Simulation summary

Within revPBE, monoclinic Ga3AlN4 [No. 8] (Cm chemical order, 29% hetero-pairs) (remark: doubtful: it includes the strain energy of another functional's geometry) is found to have a configurational energy relative to the ordered Cm structure containing 33% unlike pairs of -0.952 meV atom⁻¹.

tetragonal NbP [No. 109] ((100) in-plane biaxial strain of -4.5%) was studied in DFT-PBE, where its c-axis lattice parameter equals 10.92 Å, its volumetric mass density equals 6.782 g/cm3, its mean nearest-neighbour distance equals 2.495 Å, its shortest bond length from Nb to its first coordination sphere equals 2.473 Å, its d_max from Nb to its first coordination shell equals 2.523 Å and its strain along the (100) plane normal equals 4.131 %. In experiments on unstrained NbP (β, I41md), the density is 6.48 g/cm³. In experiments on unstrained NbP (β, NbAs type, I41md), a = 3.334, c = 11.378 Å.

Within SevenNet-l3i5 (machine-learned potential), Mo3NbN4 [Pm-3m] is found to have a lowest optical phonon frequency at Γ (imaginary shown as negative) of -277.6 cm-1.

CdIn2Se2Te2 [Ama2] was studied in DFT-PBE, where its E_f equals -0.46 eV/atom.

Within DFT-PBE, eta-AuSn4 [No. 68] ((100) in-plane biaxial strain of -1.2%) is found to have a cell length a of 6.771 Å, a b-axis lattice constant of 11.84 Å, a c-axis lattice parameter of 6.486 Å, a volumetric mass density of 8.581 g/cm3, a mean nearest-neighbour distance of 2.895 Å and a shortest bond length from Sn to its first coordination sphere of 2.895 Å. In experiments on AuSn4 (Ccce), a = 6.516 Å (298 K, Bond X-ray diffractometry, on the paper's own axes). In experiments on unstrained AuSn4 (η, PtSn4 type, Aea2), the density is 9.2 g/cm³.

cubic LaAlO3 [No. 221] (12 GPa) was studied in GW (G₀W₀@PBE), where its calculated E_gap equals 4.93 eV. In the lab, LaAlO3 (perovskite) at ambient pressure shows a band gap of 5.6 eV (d-state bandgap).

Within DFT-PBEsol, tetragonal MnCoNi6 [No. 123] (+2% uniaxial strain parallel to [001]) is found to have a N(E) within ~0.2 eV of EF of 1.169 states/eV per atom, a spin polarisation near the Fermi level of -61.68 %, a largest local magnetic moment (spin contribution) of 3.227 μB, a strain energy per atom of 2.501 meV atom⁻¹ and a σ_uniaxial (tensile > 0) of 3.703 GPa.

Within DFT-r2SCAN, orthorhombic TaNbO4 [No. 47] (3 GPa) is found to have an average volume per atom of 11.7 A^3/atom.